We ran optB86b-vdW on La3Pt2CuIn3 (P-62m, hexagonal) ([0001]–[1-100] shear strain: +4.5%) and found that its electronic density of states near the Fermi level (within about 0.2 eV) is 0.614 states/eV per atom.

When Ca2Sc3Se6 (C2/m, monoclinic) (at the lattice parameters of Ca2Sc3S6) is calculated with MACE-MPA-0 (machine-learned potential), the bulk elastic modulus is 83 GPa.

We ran hybrid DFT (HSE06) on CaPd2GeSi (P4/nmm, tetragonal) and found that its computed Eg is 0.00 eV.

We ran N12 on NaCaP (F-43m, cubic) and found that its refractive index at 193 nm is 1.039, its k at 193 nm is 1.393, its long-wavelength index of refraction (isotropic average) is 2.455 and its refractive index difference ne − no is 0.000.

We ran HISS on CaMnIrGe2 (I-4m2) and found that its total magnetic moment per atom is 0.70 μB/atom.

When CsRbBr2I4 (R-3m, rhombohedral) is calculated with hybrid DFT (HSE06), the enthalpy of formation is -0.90 eV/atom.

We ran DFT (LDA) on La2Ir4GaSi3 (P-4m2, tetragonal) and found that its electronic density of states near the Fermi level (within about 0.2 eV) is 0.600 states/eV per atom.

We ran r2SCAN+rVV10 on PbZnSSe (R3m, rhombohedral) and found that its computed Eg is 0.44 eV.

When YHI2 (P63/mmc, hexagonal) is calculated with DFT (LDA) (remark: doubtful: it includes the strain energy of another functional's geometry), the enthalpy of formation is -1.58 eV/atom.

We ran mBEEF on MgCdC2N4 (R-3m, rhombohedral) and found that its computed smallest valence-to-conduction band gap at the same k-point is 3.794 eV.

We ran hybrid DFT (HSE06) on MgZrPd2 (I-4m2) and found that its computed Eg is 0.00 eV.

When YCo2NiGa4 (R-3m) is calculated with r2SCAN+rVV10, the enthalpy of formation is -0.37 eV/atom.

As measured, FeRh2Ge (phase not stated) has a saturation moment per atom of 0.547 μB (77 K, in 3 kOe). We ran PBEsol+SOC on FeRh2Ge (I4/mmm, tetragonal) (two-up, one-down spin sequence) and found that its total magnetic moment per atom is 0.31 μB/atom.

When K3CrO4 (I-42m, tetragonal) is calculated with WC (remark: doubtful: it includes the strain energy of another functional's geometry), the enthalpy of formation is -2.02 eV/atom.

We ran DFT (r2SCAN) on Lu5Se4P (I4/mmm, tetragonal) and found that its mean atomic volume is 21.9 Å³/atom.

When unstrained CsPbBr3 (Pnma) is measured, the hole mass is 0.24 m_e (single crystal, angle-resolved photoelectron spectroscopy). We ran DFT (LDA) on α-CsPbBr3 (-0.5% axial strain in the [110] direction) and found that its orientationally averaged effective hole mass (harmonic average) is 0.105 m0, its strain energy per atom is 0.046 meV per atom and its uniaxial stress (+ tensile, − compressive) is -0.063 GPa.

When MgZr6Al (Cmmm) (Cmmm order) is calculated with DFT-PBEsol, the enthalpy of formation is -0.16 eV/atom.

We ran r2SCAN-L on ordered Si3.5Ge0.5C3 (R3m, rhombohedral) and found that its electronic density of states near the Fermi level (within about 0.4 eV) is 0.130 states/eV per atom.

When Nb2CoAl4 (Cm) (spins alternating (010) planes) is calculated with DFT-PBEsol, the mean atomic volume is 15.1 Å³/atom.

When NaCrTe2 (P-3m1, trigonal) is calculated with PET-OMat-S (machine-learned potential), the lowest ω_opt(Γ) (< 0 if imaginary) is 103.7 1/cm.

We ran hybrid DFT (HSE06) on Ba2ScSnO6 (P4/mmm, tetragonal) (P4/mmm-ordered, unlike-pair fraction 67%) (remark: doubtful: it includes the strain energy of another functional's geometry) and found that its total energy with respect to the Fm-3m-ordered phase is 9.878 meV per atom.

We ran rev-vdW-DF2 on InSb4Te7 (P-3m1, trigonal) and found that its mean atomic volume is 32.2 Å³/atom.

When Cs3ScF6 (Fm-3m, cubic) is calculated with DFT-PBEsol, the mean atomic volume is 21.9 Å³/atom.

We ran BEEF-vdW on CdInSbS (R3m) and found that its elastic stiffness coefficient c44 is 14.65 GPa, its polycrystalline Poisson's ratio ν (Hill average) is 0.310, its longitudinal sound velocity vl (polycrystalline) is 3.494 km/s, its transverse acoustic velocity vT in polycrystalline form is 1.832 km/s and its θD from the mean sound velocity is 191.7 K.

When Sr2SnIrO6 (C2/m) is calculated with MACE-MPA-0 (machine-learned potential), the bulk elastic modulus is 146 GPa.

When Ba3RhC3N3 (P63/m, hexagonal) is calculated with hybrid DFT (HSE06), the computed smallest valence-to-conduction band gap at the same k-point is 1.552 eV.

We ran PBEsol+DMFT on AgCu4CoSn2 (Pmm2) (-1% biaxial strain in the (010) plane) and found that its computed Eg is 0.00 eV.

We ran DFT-PBEsol on Pb5S2SeTe2 (R-3m, rhombohedral) and found that its mean atomic volume is 29.1 Å³/atom.

When UAuCu4 (F-43m, cubic) (+0.8% axial strain in the [001] direction) is calculated with MACE-MPA-0 (machine-learned potential) (remark: not the ground state), the strain energy per atom is 0.350 meV per atom and the uniaxial stress (+ tensile, − compressive) is 0.900 GPa.

When Au2ClF3 (C2) (C2 order with 38% unlike pairs) is calculated with rVV10, the energy relative to the C2 ordering with 50% unlike pairs is 4.791 meV per atom.

When C22H12S4 (P-1) is calculated with RS-DDH, the computed smallest valence-to-conduction band gap at the same k-point is 3.094 eV.

We ran DFT (r2SCAN) on Nb3W6Ta2Mo (Immm, orthorhombic) (P = 4.5 GPa) and found that its mean atomic volume is 16.3 Å³/atom.